Calculations on a neutral As vacancy in a sheet of As2Se3 (30-atom cell) with HSEsol (remark: doubtful) yield an EA of 4.5 eV.

Calculations on CrFe4B2Si (space group No. 140) with DFT-PBEsol yield a net magnetization of 0.7 μB/atom.

Calculations on the (010) surface of TiRuO4 (space group Cmmm) (13.3 Å film) with DFT-PBE yield a net magnetization of 0.2 μB/atom.

Calculations on the (110) face of theta-Al2O3 (11.4 Å thick layer) with PBE+D3(BJ) yield an EA of 3.3 eV. Measurements on Al2O3 (phase not stated) find an electron affinity of 1.35 eV.

With DFT-PBE, we obtain for the (001) face of rutile VO2 (space group No. 136) (5.7 Å thick layer) a surface energy σ of 1.0 J m⁻².

With DFT-HSE06, we obtain for a neutral S vacancy (next to 2 Hf and 1 Sn) in a sheet of Hf3SnSe2S6 (36-atom cell) (remark: doubtful) an EA of 5.1 eV.

With DFT-PBEsol, we obtain for the (11-20) face of GeSiCSn (space group No. 156) (3.7 Å thick layer) an EA of 4.1 eV.

With PET-OMAD-S (machine-learned potential), we obtain for the (100) surface of W3Ge2Si4 (space group C2/m) (6.0 Å film) a surface energy σ of 2.7 J m⁻².

Calculations on AuCuSn2 (space group No. 187) with DFT-PBE yield a bulk modulus of 75 GPa.

With DFT-PBE, we obtain for the (111) face of Pt (16.0 Å thick layer) a work function φ of 5.7 eV. As measured, it has a work function of 5.82 eV (fcc, single crystal, (111) face).

Calculations on a two-dimensional (2D) nanosheet of tetradymite-type Sb2SeTe2 (space group No. 166) (2-layer slab) with DFT-HSE06 yield an EA of 4.3 eV.

Calculations on Vac_Ga[0] in GaAl2P3 (space group No. 21) (24-atom cell, μ_i = μ_i(pure element)) with DFT-PBEsol yield a defect formation enthalpy ΔH_f of 4.5 eV.

With PET-OMAD-S (machine-learned potential), we obtain for the (100) face of ordered Sc0.8In0.2N (space group No. 12) (4.6 Å thick layer) a surface energy σ of 3.3 J m⁻².

With DFT-PBEsol, we obtain for a slab model of the (110) surface of BPC2 (~11 Å thick ({112} of the parent tetragonal lattice), outermost B replaced by Al) a work function φ of 4.6 eV.

Calculations on Se_As in Ga2AlP2As (space group No. 156) (site fraction 1/4) with PET-OMat-S (machine-learned potential) yield an energy of substitution of -0.2 eV.

Calculations on Mg2Cd2ZnS3Se2 (space group No. 1) with DFT-PBE (remark: doubtful: it includes the strain energy of another functional's geometry) yield a mixing enthalpy with respect to Imm2 Cd4ZnS3Se2 and Imm2 Mg4ZnS3Se2 of 0.365 meV per atom.

Calculations on C substituting for As (site 2 of 5) in InGa4As5 (space group Cm) (1 in 15) with vdW-DF-cx (remark: doubtful: it includes the strain energy of another functional's geometry) yield an energy of substitution of 2.3 eV.

With PET-OMAD-S (machine-learned potential), we obtain for Ti4PdPt3Sn3Si (space group No. 160) a formation enthalpy of -0.8 eV per atom.

Calculations on RbAlF4 (space group P4/mbm) with DFT-PBEsol yield a formation enthalpy of -3.4 eV per atom.

Calculations on the (11-20) face of ordered Cd0.25Zn0.75O (space group No. 156) (5.0 Å thick layer) with DFT-PBE yield an EA of 4.6 eV.

Calculations on L10 FeNi (space group No. 123) with rSCAN yield a calculated electronic band gap of 0.0 eV.

Calculations on a two-dimensional (2D) nanosheet of TaSe2 with DFT-PBEsol yield a lattice parameter along the a axis of 3.423 Å, a nearest-neighbor distance averaged over all atoms of 2.587 Å, a distance between the outermost atomic planes of 3.339 Å and a mean interatomic distance between tantalum and its 6 nearest neighbouring atoms of 2.587 Å.

Calculations on a two-dimensional (2D) nanosheet of ZrSSe (space group No. 156) (1L) with HSE06@PBE yield a calculated electronic band gap of 1.5 eV. Experimentally, bulk ZrSSe (alloy, P-3m1) has a band gap of 1.32 eV (optical absorption).

Calculations on the (11-20) face of HfGa (space group No. 187) (7.8 Å thick layer) with DFT-r2SCAN yield a work function φ of 3.2 eV.

Calculations on Ge5SiN8 (space group R-3m) with PBE0 yield a calculated largest energy gap near the Fermi level of 4.215 eV and a calculated gap between the highest occupied and lowest unoccupied levels of 4.215 eV.

Calculations on the (10-10) face of ZrMoP (space group No. 189) (6.0 Å thick layer) with DFT-PBE yield a work function φ of 3.4 eV.

Calculations on half-Heusler NiMnSb (space group No. 216) with DFT (LDA) yield a density of states N(E) averaged over approximately E_F ± 0.2 eV of 0.252 states/eV per atom, a mean Fermi speed of 7.809 10⁵ m/s and a highest spin moment of any atom of 3.731 μB. When it is measured, the ordered moment is 3.85 μB (for Mn, XMCD sum rules).

Calculations on a two-dimensional (2D) nanosheet of Sb2Se3 (space group No. 62) (2-layer slab) with PET-MAD-S 1.6+D3(BJ) (machine-learned potential) yield a cleaving energy of 0.4 J m⁻².

Calculations on InGa2Al3N6 (space group P31m) with PBE+D3 yield a mixing enthalpy with respect to P3m1 GaAlN2 and P3m1 InAlN2 of -7.610 meV per atom.

Calculations on the (001) face of rock-salt PbTe (space group No. 225) (9.7 Å thick layer) with rev-vdW-DF2 yield a calculated min. direct gap of 0.742 eV. In experiments on bulk PbTe (rocksalt, Fm-3m), the smallest direct gap is 0.32 eV (300 K, direct).

With revPBE, we obtain for the (100) face of ordered AlP0.8As0.2 (space group No. 82) (13.2 Å thick layer) an EA of 4.5 eV.

With WC, we obtain for Mg4AgAu3 (space group No. 229) a density of states N(E) averaged over approximately E_F ± 0.4 eV of 0.287 states/eV per atom.